r2SCAN+rVV10 run on tetragonal zinc aluminum selenide (ZnAl2Se4) (space group #82) finished: volume = 23.8 Å³/atom; vs measured: volume = 23.58 Å³/atom (diffraction)
DFT-r2SCAN run on cubic FeCoRuGe (space group #216) finished: volume = 12.5 Å³/atom
DFT-r2SCAN run on orthorhombic Mn5Ge2P (space group #63) finished: volume = 13.4 Å³/atom
r2SCAN+U run on triclinic CoMnTi2O6 (space group #1) finished: net moment = 0.20 μB/atom
DFT-r2SCAN run on trigonal CrIr2Pt (space group #152) finished: largest atomic moment = 2.59 μB, magnetisation = 0.39 T, size of the spin polarisation at Fermi level = 47 %, lead of parallel spins over the best other order = 80 meV per magnetic atom
r2SCAN+rVV10 run on ThSn2Te4 (space group I-42d) finished: volume = 31.9 Å³/atom
DFT-r2SCAN run on BaZrB2O6 (space group C2) finished: shear modulus = 81 GPa, Young's modulus = 207 GPa
DFT-r2SCAN run on Tb2NiAl6 (space group I4/mmm) finished: shear modulus = 60 GPa, Young's modulus = 145 GPa
r2SCAN+U run on Sr3Co2O4Cl2 (space group I4/mmm) finished: density = 4.75 g/cm³, energy above competing phases = 20 meV/atom
DFT-r2SCAN run on KB3F9(BF4) (space group R3) finished: net moment = 0.00 μB/atom
DFT-r2SCAN run on trigonal CaTa2C3 (space group #164) finished: energy of formation = -0.43 eV/atom
DFT-PBE run on BaAl2Ge2 (space group I4/mmm) finished: energy of formation = -0.41 eV/atom
r2SCAN+rVV10 run on MnNiP (space group P4/mmm) finished: net moment = 0.00 μB/atom
DFT-HSE06 run on Cd2Al2Te5 (space group Imm2) finished: computed least direct gap = 1.35 eV
r2SCAN+U run on monoclinic MnAuF5 (space group #15) finished: energy of formation = -1.99 eV/atom
r2SCAN+rVV10 run on monoclinic Li3GdCl6 (space group #5) finished: volume = 21.8 Å³/atom
r2SCANh run on tetragonal Fr2SiS3 (space group #84) finished: net moment = 0.00 μB/atom
DFT-r2SCAN run on triclinic Cs2Cd3Nb2S9 (space group #1) finished: volume = 29.5 Å³/atom
DFT-r2SCAN run on TiFeCo4Si2 (space group I41/amd) finished: energy of formation = -0.53 eV/atom
r2SCAN+rVV10 run on rhombohedral Ba2Pt (space group #166) finished: volume = 44.4 Å³/atom
DFT-HSE06 run on MgB4 (space group Pnma) finished: computed least direct gap = 1.11 eV
r2SCAN+rVV10 run on rhombohedral RbAsCl6 (space group #166) finished: volume = 26.5 Å³/atom
r2SCAN+U run on monoclinic CaNi(SeO3)2 (space group #11) finished: volume = 12.7 Å³/atom
DFT-HSE06 run on CsHg4Cl5 (space group Immm) finished: computed band gap = 3.06 eV